Calculations on Ag2MnI4 (#111) with HSE06+D3(BJ) yield a calculated widest gap near the Fermi level of 3.244 eV, a calculated gap between filled and empty levels of 3.244 eV and a largest spin moment on one atom of 4.485 μB. Calculations on FeNi5Pt8In2 (#69) with r²SCAN+rVV10 (remark: doubtful: it includes the strain energy of another functional's geometry) yield an energy of mixing from Fe3Pt4In and Ni3Pt4In in the Pmmm structure of -30.59 meV/atom. With PBEsol, we obtain for Li3PSO3 (#8) (remark: doubtful) a hole mass (harmonic mean over directions) of 2.084 m_e. Calculations on Ga on the Mg site (Ga_Mg) in wurtzite-derived MgGeN2 (1 in 8) with HSE06 yield a calculated widest gap near the Fermi level of 3.634 eV and a calculated gap between filled and empty levels of 0.000 eV. In the lab, MgGeN2 (Pna21) shows a band gap of 4.28 eV (film, optical transmittance). Calculations on Ti4CuAl3 (#160) with EAM (force field) yield a volume of 17 Å³/atom. With HSE06+D3, we obtain for InRhBr6 (#5) a volume of 30 Å³/atom. Calculations on SrMgZn2Si2 (#12) with PET-OMat-S (machine-learned potential) yield a volume of 20 Å³/atom. Calculations on ordered Ba0.5Sr0.5 (#141) with PBEsol yield an energy of formation of 0.0 eV/atom. Calculations on a neutral In-site vacancy (V_In) (site 1 of 2) in ordered In0.375Ga0.625Sb (#115) (32-atom cell) with r²SCAN yield a mean outward shift of the defect site's first shell of neighbours of -0.403 Å and a largest shift of a host atom of 0.414 Å. With DD-RSH-CAM, we obtain for a neutral N-site vacancy (V_N) in Ca2NCl (#194) (32-atom cell) (remark: doubtful) a net spin moment of the cell of 0.500 μB and a largest spin moment on one atom of 0.021 μB. With r²SCAN+rVV10, we obtain for neutral interstitial Mo (Mo_i) in TaWMo2Se8 (#8) (24-atom cell, from the pure elements) (remark: doubtful: the cells may differ in a second way, such as a distortion that only some of them made, so their differences needn't come from the stated change) a defect formation energy of 1.5 eV. Calculations on Cu4Hg2Sn2Te7I (#1) (close pair) with r²SCAN yield a shortest distance between the two I atoms of 3.836 Å. Calculations on a (1 1 0)-oriented surface of Pd5Au4Bi (#123) (7.1 Å film) with r²SCAN+SOC (remark: doubtful: it includes the strain energy of another functional's geometry) yield a surface energy of 1.0 J/m2. Calculations on the (010) surface of InGaAs2 (Pmc21) (14.4 Å film) with r²SCAN yield a surface energy of 0.6 J/m2. With LDA, we obtain for PdGeTe (#198) a density of states within about 0.4 eV of the Fermi level of 0.342 states/eV per atom. Calculations on Co2AuAgSn4 (#10) with r²SCAN yield a density of states within about 0.4 eV of the Fermi level of 0.588 states/eV per atom.